formula; space group; case; experimental value; method; remark; result
AlIn7Te2Se3S3; P3m1; -; -; PBE+D3(BJ)+SOC; -; average volume per atom 28.7 A^3/atom
cubic aluminium arsenide; -; (110) facet, 6.0 Å thick layer; -; r2SCAN; -; surface energy 0.91 J/m^2
ordered Hf0.5Zr0.5N; P4/mmm, tetragonal; As on the N site (next to 2 Hf and 4 Zr), 1/16 substitution; -; PBEsol; -; density of electronic states g(E) within roughly 0.4 eV on either side of the Fermi level 0.305 states/eV per atom
wurtzite HgS; P63mc; (10-10) surface, 14.7 Å film; bulk HgS (trigonal): band gap 2.0 eV (approximate value); HSE06; -; theoretical bandgap 1.03 eV
Al3Ga2InSb6; C2, monoclinic; (100) facet, 20.0 Å thick layer; -; PET-OMAD-S+D3(BJ) (machine-learned potential); -; surface energy 0.80 J/m^2
orthorhombic AgCsCl2; -; (001) facet, 8.7 Å thick layer; AgCsCl2 (Cmcm): optical gap 4.38 eV (powder, indirect, microcrystals grown with NaCl additive (Na/Ag = 0.5), Tauc plot); HSE06@PBE; -; theoretical bandgap 4.20 eV
fcc cobalt metal; -; (311) facet, 13.8 Å thick layer; -; RPBE; -; "spin polarization near the Fermi level -73.44 %; maximum site-projected spin moment 1.898 μ_B"
TiTa3C4; P4/mmm, tetragonal; neutral Ta vacancy (site 2 of 2), supercell size: 32 atoms, reference: pure elements; -; PBEsol; -; formation energy E_f 4.98 eV
B4N2PAs; P3m1; (11-20) surface, 5.9 Å film; -; r2SCAN; doubtful: the cells may differ in a second way, such as a distortion that only some of them made, so their differences needn't come from the stated change; electron affinity 3.83 eV
PbInLa12Mg2; P1, triclinic; -; -; r2SCAN; -; average volume per atom 33.9 A^3/atom
Ga2CO; P3m1, trigonal; neutral O vacancy, supercell of 36 atoms; -; PBE; -; density of electronic states g(E) within roughly 0.4 eV on either side of the Fermi level 0.179 states/eV per atom
m-zirconium(IV) oxide; -; (010) facet, 5.2 Å thick layer; bulk ZrO2 (P21/c): band gap 5.5 eV; HSE06; doubtful: the cell's symmetry or starting geometry may have kept it from a lower structure; theoretical bandgap 3.27 eV
AsSbSe2Te; R3m; sheet, 2 layers; -; PBE+D3(BJ); doubtful; electron affinity 4.79 eV
Bi3SbTe6; Cm, monoclinic; two-dimensional structure, 2 monolayers; -; r²SCAN+D3(BJ)-ATM; doubtful; electron affinity 4.27 eV
Sc5YN6; C2/m, monoclinic; (100) facet, 9.6 Å thick layer; -; LDA; -; theoretical bandgap 0.23 eV
ReWO6; Cmmm, orthorhombic; neutral O vacancy (site 6 of 6), supercell of 24 atoms; -; r2SCAN; -; density of electronic states g(E) within roughly 0.4 eV on either side of the Fermi level 0.264 states/eV per atom
PtS; P42/mmc; (101) surface, 18.1 Å film; -; r2SCAN; -; surface energy 0.92 J/m^2
ordered Na0.5Li0.5SbSe2; Cm, monoclinic; (010) facet, 8.6 Å thick layer; -; PBEsol; -; electron affinity 4.55 eV
Ca4SeS3; Pm-3m; -; -; r2SCAN; -; average volume per atom 23.9 A^3/atom
Ru2Br3I3; Amm2; Se substituting for I (site 2 of 2), 1 in 12; -; PBE+D3(BJ); -; substitutional energy 0.51 eV
lautite (CuAsS); -; (001) facet, 10.9 Å thick layer; -; r2SCAN; -; density of electronic states g(E) within roughly 0.2 eV on either side of the Fermi level 0.430 states/eV per atom
ordered Mg0.5Zn0.5O; Cm, monoclinic; neutral Mg vacancy (site 1 of 3), supercell of 24 atoms; -; LDA; -; "net spin magnetisation per cell 1.933 μ_B; maximum site-projected spin moment 0.609 μ_B"
corundum-type gallium sesquioxide; -; (0001) facet, 6.8 Å thick layer; bulk Ga2O3 (corundum, R-3c): smallest direct gap 5.32 eV; HSE06@PBE; -; theoretical smallest direct gap 4.564 eV
TlCr2; I4/mmm, tetragonal; -; -; vdW-DF-cx; -; "density of electronic states g(E) within roughly 0.2 eV on either side of the Fermi level 0.901 states/eV per atom; average band velocity magnitude at EF 3.046 10⁵ m/s"
zinc-blende aluminum monophosphide; -; (110) facet, 5.8 Å thick layer; bulk AlP (zincblende, F-43m): smallest direct gap 3.63 eV (at zone centre, extrapolated to 0 K); PBEsol; -; theoretical smallest direct gap 0.526 eV
rutile titanium(IV) oxide; -; (001) facet, 7.4 Å thick layer; TiO2 (rutile, P42/mnm): electron affinity 4 eV (single crystal, derived from Au barrier height, assuming effective mass 9 m0, Au Schottky barrier); PW91; -; electron affinity 4.05 eV
WC-type vanadium(III) nitride; -; -; -; LDA; -; average band velocity magnitude at EF 2.576 10⁵ m/s
gallium(III) antimonide; -; thin (110)-oriented layer, approx. thickness 11 Å, P instead of the outermost Sb; -; PBE0@PBE; -; E_vac − E_VBM 5.40 eV
cuprite red copper oxide; -; (111) facet, 9.8 Å thick layer; bulk Cu2O (cuprite, Pn-3m): band gap 2.17 eV; vdW-DF-cx; -; theoretical smallest direct gap 0.575 eV
SnGeO4; Pmn21; (100) surface, 9.2 Å film; -; PBE; -; theoretical bandgap 0.37 eV
PbSn3S2Se2; -; two-dimensional structure; -; WC; doubtful; E_vac − E_VBM 4.45 eV
Fe2CaPAs; I4mm, tetragonal; (100) facet, 5.7 Å thick layer; -; LDA; doubtful; density of electronic states g(E) within roughly 0.2 eV on either side of the Fermi level 0.930 states/eV per atom